Calculated properties

CuSc2Si2 (P4/mbm) by GGA-PBEsol => electrical resistivity at 300 K 36.8 uOhm cm
InB4NP4 (R3m) by PET-MAD-S 1.6 (machine-learned potential) => E_form -0.38 eV atom⁻¹
Na2MoO2S2 (C2/c) by SevenNet-l3i5 (machine-learned potential) => cell volume per atom 22.6 Å³ per atom
Cu2HgSnS2Te2 (Fmm2) by PET-MAD-S 1.6 (machine-learned potential) => G_Hill 12.30 GPa, Hill-averaged Young's modulus 34.37 GPa, ν_VRH 0.397, polycrystalline longitudinal sound velocity 3.409 km/s, speed of sound (shear waves, polycrystal) 1.408 km/s, Debye temperature from elastic wave velocities 160.9 K
SnGeO4 (I-4m2), -0.8% biaxial strain in the (001) plane by optB86b-vdW => energy relative to the unstrained structure 1.313 meV per atom, half-trace of the in-plane stress tensor (compression negative) -1.949 GPa
Ruddlesden-Popper Zn2K3F7, +2.4% (100) biaxial strain by GGA-PBEsol => theoretical lowest direct band-gap energy E_dir 5.277 eV
Cu2CdSiSeTe3 (Cm), -2% uniaxial strain along [100] by GGA-PBEsol => cell volume per atom 25.7 Å³ per atom
Hg3Pb4S6Se (R3m), 1 GPa by GGA-PBEsol => lowest optical-branch frequency at the BZ center (negative for an imaginary mode) -27.61 1/cm
L21 SnFeCo2 by GGA-PBEsol => C12 162.0 GPa, C44 87.13 GPa, highest spin moment of any atom 2.907 μ_B, ν_VRH 0.363, polycrystalline longitudinal sound velocity 5.162 km/s, speed of sound (shear waves, polycrystal) 2.393 km/s
α-Bi2O3 (P21/c), +0.8% biaxial strain in the (001) plane by r²SCAN => static εr 31.5; vs experiment: unstrained Bi2O3 (P21/c): static permittivity 18.2 (298 K, at 2 MHz)
TiRe (Pm-3m) by LDA => density of states within about 0.2 eV of the Fermi energy 0.747 states/eV per atom, average Fermi velocity 6.305 10⁵ m/s, directionally averaged bare plasma frequency 7.820 eV, directionally averaged resistivity–mean free path product 6.303 10⁻¹⁶ Ω m²
HfPb2GeN4 (Cm) by AM05 => theoretical lowest direct band-gap energy E_dir 2.386 eV
Hf3Ti2SSe9 (P3m1) by r²SCAN+rVV10 => mass density 6.410 g cm⁻³, average nearest-neighbor distance 2.607 Å, lattice constant a 3.666 Å, unit cell dimension c 30.58 Å, mean bond length between the Ti site and its 6 nearest neighbours 2.578 Å
Cu2GeTe3 (Imm2) by GGA-PBEsol => mass density 6.146 g cm⁻³, average nearest-neighbor distance 2.546 Å, lattice constant a 4.272 Å, b-axis lattice constant 12.56 Å, unit cell dimension c 5.866 Å, mean bond length between the Te site and its 4 nearest neighbours 2.576 Å; vs experiment: a = 4.212 Å (X-ray powder diffraction, on the paper's own axes); Cu2GeTe3 (diamond type): density 6.14 g/cm³ (experimental)
AlIr2Mo (P4/mmm) by PET-OMAD-S (machine-learned potential) (remark: without LO-TO splitting) => highest optical phonon frequency at Γ 369 1/cm
Cs2NiBr5 (I4mm) by GGA-PBEsol => G_Hill 5.48 GPa, Hill-averaged Young's modulus 14.11 GPa, C11 16.43 GPa, C12 6.81 GPa, C13 9.09 GPa, C33 16.68 GPa
NbRuCo2 (P4/mmm) by HSE06 (remark: without LO-TO splitting) => highest optical phonon frequency at Γ 254 1/cm
ZnLaMg4 (P4/mmm) by GGA-PBEsol => lowest optical-branch frequency at the BZ center (negative for an imaginary mode) 69.47 1/cm
VBrCl (P3m1) by RPA@r²SCAN (remark: not the ground state) => E_form -1.38 eV atom⁻¹
Zn2HgCaTe4 (I-4) by GGA-PBEsol => theoretical band-gap energy 0.75 eV
scheelite-type zirconium(IV) silicate, +2.4% (001) biaxial strain by HSE06 => theoretical lowest direct band-gap energy E_dir 5.875 eV, energy relative to the unstrained structure 17.00 meV per atom, half-trace of the in-plane stress tensor (compression negative) 11.21 GPa
Cu4HfSc (P4/mmm) by GGA-PBEsol => ν_VRH 0.337
Zn7S6Te (Imm2) by GGA-PBEsol => cell volume per atom 20.3 Å³ per atom
MoV2N3 (R32) by RPA@r²SCAN => E_form -0.92 eV atom⁻¹
SiGeO4 (Pnc2) by LDA => theoretical lowest direct band-gap energy E_dir 3.479 eV
TiAuAgCs2S4 (C222) by HSE06 => theoretical band-gap energy 2.18 eV
Mg2BeS3 (Cc) by MACE-MPA-0 (machine-learned potential) => E_form -1.25 eV atom⁻¹
C3IN (P2_1/m) by rVV10 => cell volume per atom 20.7 Å³ per atom
ZnBeS2 (Pmc2_1) by GGA-PBEsol => cell volume per atom 16.5 Å³ per atom
Heusler SnPd2Lu by r²SCAN => electrical resistivity at 300 K 42.2 uOhm cm; vs experiment: resistivity 64.4 μΩ cm (polycrystal, 300 K, ac van der Pauw four-probe)
Ga2PdAgTi2 (P-6m2) by GGA-PBEsol => C33 205.8 GPa, C44 42.43 GPa, directionally averaged bare plasma frequency 4.616 eV, Drude plasma frequency for light polarized in the basal plane 2.781 eV, ħω_p,c 6.962 eV, directionally averaged resistivity–mean free path product 9.756 10⁻¹⁶ Ω m²
BiAu4Sr4Sb3 (P-43m) by GGA-PBEsol => density of states within about 0.4 eV of the Fermi energy 0.121 states/eV per atom